Simulation summary

[LDA] Pt3S2Se4 (Cm), +2% [001] uniaxial strain: volume = 18.5 Å³/atom
[PBEsol] Sc2InGaAl2N6 (C2), P = 4 GPa: volume = 10.1 Å³/atom
[r2SCAN] tin zinc oxide (SnZn2O3) (P3m1): volume = 14.2 Å³/atom
[PBEsol] RhCo4 intermetallic (I4/mmm): volume = 11.1 Å³/atom
[PBE] LuSbPNF2 (Pm): volume = 18.3 Å³/atom
[revPBE+D3(BJ)] cubic LaAlO3, (001) in-plane biaxial strain of -2%: volume = 10.5 Å³/atom; vs experimental value: unstrained LaAlO3 (Pm-3m): volume 11.11 Å³/atom (diffraction)
[PET-MAD-S 1.6 (machine-learned potential)] tantalum tungsten carbide (Ta3WC2) (P3m1): volume = 13.4 Å³/atom
[PBEsol] GeSi7 (R3m): volume = 20.3 Å³/atom